Calculated properties

Task: estimate the r2SCAN result for CsBC [P63/mmc] (remark: doubtful: the gap is so narrow that the bands may be crossed or inverted).
Answer: theoretical electronic band gap 0.09 eV

Task: estimate the r2SCAN result for LuSbS4 [C2/c].
Answer: ⟨d⟩ from the Sb site to its 6 NNs 2.732 Å

Q: What does PBEsol give for cubic double perovskite strontium aluminum niobate (+1.6% strain along the [110] axis, no transverse cell relaxation)?
A: The wavenumber of the lowest-lying optical phonon at the Brillouin zone centre (negative if imaginary) is -54.04 cm-1, the ⟨ε∞⟩ is 4.640 and the zero-frequency electronic refractive index (directional average) is 2.154.

Task: estimate the PBEsol result for AlB2PAs2 [Imm2] (+1.2% [010] uniaxial strain).
Answer: strain energy per atom 1.449 meV/atom and applied uniaxial stress (σ > 0 for tension) 2.496 GPa

Task: estimate the PBEsol result for LaHf2Ni [P4/mmm].
Answer: elastic stiffness coefficient c33 107.4 GPa, elastic stiffness coefficient c44 39.81 GPa, orientationally averaged unscreened plasma frequency 4.009 eV, ωp (basal plane) 4.052 eV, Drude plasma frequency for light polarized along c 3.921 eV and ρ0λ averaged over transport directions 12.92 10⁻¹⁶ Ω m²

Task: estimate the WC result for BaTeSe2 [P4mm] (remark: doubtful: the k-points may have missed a band edge, or a crossing of bands).
Answer: density of electronic states g(E) within roughly 0.2 eV on either side of the Fermi level 0.035 states/eV per atom

Q: What does PET-OMat-S (machine-learned potential) give for Mn3Si [Fm-3m] (-2.4% uniaxial strain along [001])?
A: The average volume per atom is 11.0 Å^3/atom.
In the lab, unstrained Mn3Si (Fm-3m) shows a volume of 11.71 Å³/atom (diffraction).

Task: estimate the PBEsol result for MgY4Se7 [Cm] (+1% uniaxial strain along [010]).
Answer: average volume per atom 24.4 Å^3/atom

Task: estimate the r2SCAN result for SrLiSb [P-6m2].
Answer: formation energy -1.04 eV/atom

Task: estimate the MS-B86bl result for LaScSe2 [R-3m].
Answer: density of electronic states g(E) within roughly 0.2 eV on either side of the Fermi level 0.561 states/eV per atom and average vF 5.621 10⁵ m/s

Task: estimate the PET-MAD-S 1.6 (machine-learned potential) result for Ta4MoC4 [I4/m].
Answer: elastic stiffness coefficient c44 77.30 GPa, Poisson's ratio (Voigt–Reuss–Hill average) 0.303, aggregate compressional wave velocity VP 5.355 km/s, polycrystalline transverse sound velocity 2.846 km/s and Debye temperature (elastic) 415.2 K

Task: estimate the r2SCAN result for Co4CuAgAl2 [Cmmm] (remark: doubtful: two programs disagree under PBEsol).
Answer: cell length b 7.190 Å

Q: What does PBEsol give for InAl2NAs2 [P3m1] (remark: without LO-TO splitting)?
A: The top zone-centre optical mode is 672 cm-1.

Task: estimate the LDA result for InGa4N3As2 [R3m] (remark: doubtful: it includes the strain energy of another functional's geometry).
Answer: formation energy -0.22 eV/atom

Task: estimate the PBEsol result for W2RuAl [I4/mmm].
Answer: wavenumber of the lowest-lying optical phonon at the Brillouin zone centre (negative if imaginary) 126.9 cm-1

Task: estimate the r2SCAN-L result for NbMo [Fd-3m] (on the lattice of VMo).
Answer: density of electronic states g(E) within roughly 0.2 eV on either side of the Fermi level 0.573 states/eV per atom and average vF 8.703 10⁵ m/s

Q: What does SevenNet-l3i5 (machine-learned potential) give for RbAuSe2 [P4/mbm]?
A: The average volume per atom is 31.1 Å^3/atom.

Q: What does rMS-RPBEl give for Au2AgZn [P4/mmm]?
A: The density of electronic states g(E) within roughly 0.2 eV on either side of the Fermi level is 0.265 states/eV per atom and the average vF is 11.45 10⁵ m/s.

Q: What does HSE06 give for Ga4Al3P3Sb4 [R3m]?
A: The average volume per atom is 25.2 Å^3/atom.

Q: What does PET-OMAD-S (machine-learned potential) give for LiAgS [F-43m]?
A: The aggregate compressional wave velocity VP is 4.065 km/s, the polycrystalline transverse sound velocity is 1.931 km/s and the Debye temperature (elastic) is 251.4 K.

Task: estimate the LDA result for InGa3AsSb3 [R3m] (-3% biaxial strain in the (0001) plane).
Answer: average volume per atom 26.7 Å^3/atom

Task: estimate the LDA result for V6WO12 [R-3].
Answer: density of electronic states g(E) within roughly 0.4 eV on either side of the Fermi level 0.624 states/eV per atom, spin polarization near the Fermi level 87.20 % and max. atomic spin moment ms 1.805 Bohr magnetons

Task: estimate the HISS result for WPd4 [I4/m].
Answer: theoretical electronic band gap 0.00 eV

Q: What does LAK give for SiGe [P3m1] ((0001) biaxial strain, ε = +4.5%)?
A: The theoretical smallest valence-to-conduction band gap at the same k-point is 0.434 eV.